Simulation summary

formula, space group, system, functional, remark, result, experimental value
Br3Cl3Ge2Na2, #115, -, PBEsol, doubtful: the gap is so narrow that the bands may be inverted, mh* (harmonic average over directions) 0.021 m0, -
MoS2, -, "sheet, +1.6% uniaxial strain in its plane, at right angles to a shortest lattice vector", PBEsol, -, IP 5.97 eV, -
ZrMoSiGe, Pmmm, -, r2SCAN, -, theoretical density 7.207 g/cm³; average nearest-neighbour interatomic distance 2.669 Å; lattice parameter a 3.533 Å; cell length b 4.001 Å; lattice parameter c 4.692 Å; avg. NN distance at the Mo site (12 neighbors) 2.896 Å, -
Ni3Pd2PtSi3, #38, -, PBE, -, distance from Si to its farthest first-shell neighbor 2.596 Å, -
Ge2IrNiPd2, #187, -, PBEsol, -, atomic volume 13.9 Å³/atom, -
L10 AuCu, -, -, r2SCAN, -, atomic volume 14.6 Å³/atom, volume 14.39 Å³/atom (diffraction)
Fe3Ni3Pt2, #99, -, EAM (force field), without LO-TO splitting, highest optical phonon frequency at Γ 280 cm-1, -
IrCuAl2, P63mc, -, PBEsol, -, lattice parameter a 4.151 Å; lattice parameter c 7.738 Å; theoretical density 8.907 g/cm³; average nearest-neighbour interatomic distance 2.495 Å; shortest Cu–X distance (X in the first shell) 2.549 Å; distance from Cu to its farthest first-shell neighbor 2.736 Å, -
CdHgBr4, -, "sheet, +3.2% uniaxial strain in its plane, at right angles to a shortest lattice vector", PBE+D3(BJ), -, electron affinity χ 4.95 eV, -
CoPd3, #123, at a pressure of 8 GPa, EAM (force field), -, atomic volume 13.4 Å³/atom, -
ordered Ga0.75Al0.25N, #6, "(001) biaxial strain, ε = -0.75%", HSE06@PBE, -, computed Eg 3.54 eV, "Ga0.75Al0.25N (alloy): optical gap 4.2 eV (film, nanostructure, 10 K, approximate absorption edge, waveguide layer in GaN quantum dot heterostructure, photoluminescence excitation)"
O6Si2Sn, #21, +1% uniaxial deformation along [010], PBE, -, energy difference ΔE with respect to the unstrained lattice 0.258 meV atom⁻¹; axial stress under uniaxial loading (tensile positive) 0.497 GPa, -